Computed values

vdW-DF2 predicts that monoclinic CuF$_{2}$ has a spin moment of Cu of 0.64 μB. In the lab, it shows an ordered moment of 0.75 μB (monoclinic distorted rutile, for Cu, neutron powder diffraction).

BEEF-vdW gives rocksalt AgCl (space group Fm$\bar{3}$m) a lattice constant a of 5.702 Å. Measurements on it find a = 5.55 Å.

MS2 gives tetragonal CeC$_{2}$ a formation energy of -0.2 eV per atom. Measurements on CeC2 (I4/mmm) find a formation enthalpy of -76.21 kJ/mol (298 K, direct synthesis calorimetry).

revPBE+D3 gives U$_{3}$Si (space group I4/mcm) a spin moment of U of 0.00 μB.

PBE predicts that B6O (space group R-3m) has a computed least direct gap of 1.88 eV.

RPBE predicts that DyFeO3 (space group Pnma) has a formation energy of -2.3 eV per atom. As measured, it has a formation enthalpy of -1370 kJ/mol (298.15 K, solid-state electrochemical cells and DSC).

vdW-DF3-opt2 gives alpha-MnMoO4 (space group C2/m) a formation energy of -2.0 eV per atom. Experimentally, it has a formation enthalpy of -284.8 kcal/mol (298 K, solution calorimetry).

LDA gives chalcopyrite ZnGeP$_{2}$ (remark: of the electrons alone, at long wavelengths) a refractive index of 3.51 and a birefringence of 0.0419. As measured, it has a refractive index of 3.09 (chalcopyrite) and a size of the birefringence of 0.039 (single crystal, positive uniaxial).

G₀W₀@r2SCAN predicts that spinel Sn$_{3}$N$_{4}$ (space group Fd$\bar{3}$m) (on the r2SCAN structure) has a computed band gap of 1.6 eV. As measured, it has a band gap of 1.55 eV (γ, spinel).

HSE06+D3 predicts that Ag3CuS2 (space group I41/amd) has a computed least direct gap of 0.80 eV. In the lab, it shows a band gap of 1.05 eV (tetragonal, 298 K, direct, approximate value).

vdW-DF-cx predicts that RhAs3 (space group Im-3) has an elastic constant C33 of 242 GPa, an elastic constant C44 of 72.9 GPa and an elastic constant C66 of 72.9 GPa.

r2SCAN with independent particles and HSE06's gap, where absorption reaches 1 per μm gives LiZnN (space group F$\bar{4}$3m) (on the r2SCAN structure) a computed optical gap of 1.91 eV. Measurements on it find a band gap of 1.98 eV (photoacoustic spectroscopy).

HISS predicts that hexagonal YMnO$_{3}$ (space group P6$_{3}$cm) (on the r2SCAN+U structure) has a computed least direct gap of 3.51 eV. Measurements on it find an optical gap of 1.35 eV (powder, absorption edge).

vdW-DF3-opt2 predicts that fayalite (Fe$_{2}$SiO$_{4}$) (remark: in its own antiferromagnetic order) has a magnetic moment of 0.0 μB per atom.

B3LYP predicts that KOH (space group P2$_{1}$/c) has a computed least direct gap of 5.63 eV.

vdW-DF3-opt2 gives RbPb2Cl5 (space group P21/c) a computed band gap of 3.5 eV. Experiment gives RbPb2Cl5 (P21/c) a band gap of 4.83 eV (monoclinic).

vdW-DF-cx gives half-Heusler NbFeSb a magnetic moment of 0.0 μB per atom.

PBE0 predicts that Cs2HgSe2 (space group Pbam) has a formation energy of -1.0 eV per atom.

r2SCANh gives δ-VN a bulk modulus of 270 GPa. In experiments on VN (B1, Fm-3m), the bulk modulus is 268 GPa (film on MgO substrate).

HSE06+D3 gives B2 TlCl (remark: D3 may have made this false; without LO-TO splitting) a highest zone-center phonon of 56 cm⁻¹. When it is measured, the zone-centre TO phonon is 62.8 cm⁻¹ (infrared absorption maximum).

PBEsol predicts that CsCl-type CsAu (space group Pm-3m) has a formation energy of -0.2 eV per atom.

HSE06+D3 predicts that chalcopyrite CuInSe$_{2}$ has an elastic constant C33 of 85.9 GPa, an elastic constant C44 of 33.8 GPa and an elastic constant C66 of 33.2 GPa.

PBE+D3 predicts that CaFe4Sb12 (space group Im-3) has a magnetic moment of 0.1 μB per atom.

r2SCAN gives CaB6 (space group Pm-3m) a formation energy of -0.5 eV per atom. In the lab, it shows a formation enthalpy of -28.6 kcal/mol (298 K).